Simulation summary

Cu4KS3 in No. 123, substitutional selenium impurity at the sulfur site (4-fold site), 1 out of 12 by PET-OMAD-S (machine-learned potential) → energy of substitution 0.30 eV
NiSe, film, in (11-20) orientation,, ~10 Å thick, outermost Se replaced by S by DFT (PBEsol) → calculated band gap 0.00 eV
C15 Al2Ca, substitutional tin impurity at the aluminum site, 1 out of 16 by r2SCAN meta-GGA → lattice parameter a 8.025 angstrom, average distance from the impurity site to the 6 nearest atoms 2.931 angstrom, ΔV_atom/V_atom 1.458 %
Sc3GaO6 in No. 148, neutral oxygen vacancy, supercell size: 40 atoms, reference: pure elements by DFT (PBE) → defect formation enthalpy ΔH_f 5.32 eV
CSi5 in No. 156, neutral silicon vacancy (site 1 of 5), supercell of 24 atoms by rev-vdW-DF2 (remark: doubtful) → DOS within ~0.4 eV of E_F 0.204 states/eV per atom
2H-GaP by HSE06@PBE → calculated band gap 2.03 eV; vs expt.: GaP (P63mc): band gap 2.19 eV (nanostructure, film, 10 K, photoluminescence excitation)
Y2TaNbO8 in C2, N substituting for O (site 4 of 4), 1 in 16 by SevenNet-l3i5 (machine-learned potential) → energy of substitution 5.19 eV
ordered Zr0.5Ti0.5O2(001) in No. 13, 7.6 Å thick by DFT (PBEsol) → nearest-neighbor distance averaged over all atoms 1.922 angstrom, extent of the slab's atomic coordinates along the surface normal 6.066 angstrom, shortest nearest-neighbor distance 1.792 angstrom
Hf4C3N in No. 221 by optB86b-vdW → enthalpy of formation -1.36 eV/atom
GeSb2Te4 in No. 166 by PET-OMAD-S (machine-learned potential) → mean atomic volume 28.8 A^3/atom
AlIn2As3(11-20) in No. 156, 4.2 Å thick by DFT (PBE) → E_vac − E_VBM 5.25 eV
PtZrHfS6, neutral antisite hafnium on the platinum sublattice in a sheet, supercell size: 36 atoms, reference: pure elements by vdW-DF2 (remark: doubtful: it includes the strain energy of another functional's geometry) → defect formation enthalpy ΔH_f -4.30 eV